Relaxed structures from a DFT study of AlN (P63mc) with Bi on 2.78% of the N sites (1.3×10²¹ cm⁻³); periodic array of neutral dopants, at the undoped r2SCAN lattice

They can include metastable forms, forms that only their symmetry keeps from distorting, and reference structures, such as a clean host or a free molecule. Many lattices were held, and may come from another functional.

A doped cell (36 Al, 1 Bi and 35 N atoms), relaxed in r2SCAN on the undoped crystal's lattice:
72
Lattice="4.6606 -8.0724 0 -9.3212 0 0 0 0 -9.9581" pbc="T T T"
Al -4.66 -0.897 -9.951
Al 0.001 -3.587 -9.923
Bi -4.66 -6.278 -8.258
N -1.478 -6.29 -8.046
N 1.48 -6.29 -8.046
N 0 -3.587 -8.038
N -6.24 -3.517 -8.046
N -3.08 -3.517 -8.046
N -7.719 -0.955 -8.046
N -1.601 -0.955 -8.046
N -4.66 -0.897 -8.041
Al 0.001 -7.18 -7.465
Al -1.56 -4.488 -7.473
Al 1.561 -4.488 -7.474
Al -6.21 -1.792 -7.465
Al -3.111 -1.791 -7.465
Al 0.001 -1.786 -7.474
Al -2.797 -7.354 -7.274
Al 2.799 -7.354 -7.274
Al -4.66 -4.128 -7.274
N 0.001 -7.185 -5.566
N -1.55 -4.482 -5.57
N 1.551 -4.482 -5.571
N -6.205 -1.789 -5.566
N -3.115 -1.789 -5.566
N 0 -1.797 -5.57
N -3.041 -7.213 -5.414
N 3.042 -7.213 -5.414
N -4.66 -4.408 -5.414
Al -4.66 -6.278 -5.036
Al 0 -3.587 -4.972
Al -4.66 -0.897 -4.954
Al -1.504 -6.251 -4.939
Al 1.505 -6.251 -4.939
Al -6.262 -3.559 -4.939
Al -3.059 -3.559 -4.939
Al -7.766 -0.953 -4.939
Al -1.554 -0.953 -4.938
N -1.505 -6.247 -3.081
N 1.507 -6.247 -3.081
N -6.264 -3.562 -3.081
N -3.056 -3.561 -3.081
N 0.001 -3.587 -3.063
N -7.77 -0.953 -3.081
N -1.55 -0.953 -3.081
N -4.66 -0.897 -3.06
N -4.66 -6.279 -3.022
Al -3.025 -7.222 -2.625
Al 3.027 -7.222 -2.626
Al -4.66 -4.391 -2.626
Al 0.001 -7.174 -2.451
Al -1.54 -4.477 -2.452
Al 1.542 -4.477 -2.452
Al -6.214 -1.794 -2.451
Al -3.105 -1.794 -2.451
Al 0.001 -1.808 -2.452
N -3.022 -7.224 -0.772
N 3.024 -7.224 -0.772
N -4.66 -4.388 -0.772
Al -4.66 -6.279 -0.732
N 0.001 -7.177 -0.571
N -1.558 -4.487 -0.555
N 1.559 -4.487 -0.556
N -6.211 -1.793 -0.571
N -3.108 -1.793 -0.57
N 0.001 -1.788 -0.555
Al -1.571 -6.296 -0.001
Al 1.572 -6.296 -0.001
Al -6.188 -3.594 -0.001
Al -3.131 -3.594 -0.001
Al -7.76 -0.872 -0.001
Al -1.56 -0.872 -0.001
